CHGNet 0.3.0 (machine-learned potential) gives gallium orthovanadate (space group Cmmm) a modulus of rigidity (Hill average) of 63.79 GPa, a Young's modulus (Voigt–Reuss–Hill average) of 168.3 GPa, an ω_max(Γ) of the simulation cell of 735.5 cm^-1, a Voigt-Reuss-Hill Poisson ratio ν_VRH of 0.319, a speed of sound (longitudinal, polycrystalline) of 6.947 km s⁻¹ and a shear sound speed (polycrystalline) of 3.579 km s⁻¹.
DFT-PBEsol predicts that BiNaO2 (space group R-3m) has a formation energy per atom of -1.32 eV/atom.
MACE-MPA-0 (machine-learned potential) predicts that LuAlSe3 (space group C2/m) has a formation energy per atom of -1.27 eV/atom.
DFT-PBE predicts that RuOsAs4 (space group P2/m) (+0.75% [001] uniaxial strain) has a lowest zone-centre optic mode frequency (negative when imaginary) of 129.0 cm^-1.
DFT-PBEsol gives MnFePtNi9 (space group Amm2) (-1.2% biaxial strain in the (001) plane) a first-shell Pt bond distance (max.) of 2.579 Å and an εzz (z normal to the (001) plane) of 0.995 %.
DFT-PBE gives Sn2ZrBaO7 (space group Imma) a computed lowest direct bandgap of 2.119 eV.
vdW-DF-C09 gives LiZnN (space group F-43m) a V/N of 9.7 Å^3/atom. In experiments on LiZnN (F-43m), the volume is 9.67 Å³/atom (diffraction).
PBE+D3(BJ) predicts that WTaSe2Te2 (space group P3m1) ((0001) plane strained biaxially by -0.75%) has an εzz (z normal to the (0001) plane) of 0.443 %.
CHGNet 0.3.0+D3(BJ) (machine-learned potential) predicts that berlinite (AlPO4) (space group P3121) has a V/N of 12.8 Å^3/atom. In the lab, it shows a volume of 12.89 Å³/atom (diffraction).
DFT-PBEsol predicts that Al2GaIn2P5 (space group R3m) ([1-100] axis strained by +3.6%, remaining dimensions unchanged) (remark: doubtful) has an ε∞ (isotropic average) of 10.16 and a static refractive index n(0) averaged over directions of 3.188.
DFT (LDA) predicts that Al3AsSb2 (space group Imm2) has a lowest zone-centre optic mode frequency (negative when imaginary) of 63.47 cm^-1.
DFT-r2SCAN gives ZrNbO4 (space group P-4m2) (-0.75% biaxial strain in the (001) plane) (remark: doubtful: the average over energy may be far from the value at the Fermi level itself, and can even change the other way) an average DOS within approximately ±0.2 eV of the Fermi level of 0.649 states/eV per atom.
GFN1-xTB (tight binding) predicts that Ni5CoIr2Si8 (space group Pm) (remark: doubtful: it relaxed to a cell whose proportions differ from the given one's by over 8%) has a V/N of 14.0 Å^3/atom.
GW (G0W0@LDA) gives zinc-blende InP (space group F-43m) (-2.25% uniaxial strain along [110], other dimensions held) a computed lowest direct bandgap of 1.264 eV. As measured, unstrained InP (zincblende, F-43m) has a band gap of 1.29 eV (300 K).
vdW-DF-cx gives C11b niobium disilicide (remark: doubtful: it includes the strain energy of another functional's geometry) a formation energy per atom of -0.50 eV/atom. Experimentally, NbSi2 (P6222) has a formation enthalpy of -138 kJ/mol (298 K).
PET-OMat-S (machine-learned potential) gives Al6CoNi3 (space group P3m1) a formation energy per atom of -0.57 eV/atom.